Simulation summary

wurtzite CdO (112̄0) surface, t_film = 5.5 Å
functional: PBEsol
electron affinity: 4.97 eV

SiC (Cm), Ga substituting for Si (site 6 of 6), 1 in 12
functional: PBEsol
lattice constant a: 16.13 Å
lattice constant b: 3.085 Å
lattice constant c: 5.489 Å
mean distance from the doped site to its 3 nearest neighbours: 1.972 Å
change in volume per atom: 1.036 %

BiSb₃Se₄Te₂ (Pm), isolated sheet, 1L nanosheet
functional: PBE+D3(BJ)
cleavage energy: 0.41 J/m2

ordered ThSi₀.₅Ge₀.₅ (Pmc2₁)
functional: r²SCAN
density of states within about 0.4 eV of the Fermi level: 0.560 states/eV per atom

ordered Mg₀.₂₅Zn₀.₇₅O (Cm), neutral V_Mg center (site 1 of 2), 32-atom host supercell, chemical potentials taken from the elemental phases
functional: PBE
formation energy: 7.85 eV

anti-K2NiF4-type Ca₄P₂O (100) surface, t_film = 11.3 Å
functional: r²SCAN+rVV10
calculated band gap: 0.34 eV

alpha-GeS, isolated sheet, 3-layer
functional: rev-vdW-DF2
electron affinity: 3.78 eV
expt.: GeS (Pnma): electron affinity = 4.11 eV (photoemission ionisation energy minus band gap)

Sb₄S₃Te₂Se (Pm)
functional: PBE+D3(BJ)
mean electron effective mass: 0.26 m_e

Si₇C (P4̄3m)
functional: PET-OMAD-S (machine-learned potential)
highest zone-centre vibration of the computed cell: 592.9 cm⁻¹
energy of mixing from C and Si in the Fd-3m structure: 136.9 meV/atom

Cd₃Zn₃Se₃Te₂S (Cm)
functional: PBEsol
formation energy: -0.54 eV/atom

ordered Ga₀.₂Al₀.₈As (Cm), Si_As center (next to 3 Al and 1 Ga), substituted fraction x = 1/15
functional: PET-MAD-S 1.6 (machine-learned potential)
substitution energy: 1.91 eV

MgCdZn₂O₄ (P3m1)
functional: PBE
lattice constant a: 3.362 Å
lattice constant c: 10.97 Å

corundum-type In2O3 (R-3c), (0001) surface, 4.8 Å film
functional: LDA
calculated smallest direct gap: 1.198 eV
expt.: bulk In2O3 (Ia-3): band gap = 2.61 eV

MnFeNi₂ (100) surface (I4̄m2), t_film = 3.5 Å
functional: LDA
remark: not the ground state
net magnetic moment: 2.01 μB/atom

AlCl₃ (C2/m), isolated sheet, 2-layer
functional: HSE06@PBE
electron affinity: 1.91 eV

ZrSeTe (R3m), sheet, 3 layers
functional: PBE
electron affinity: 5.22 eV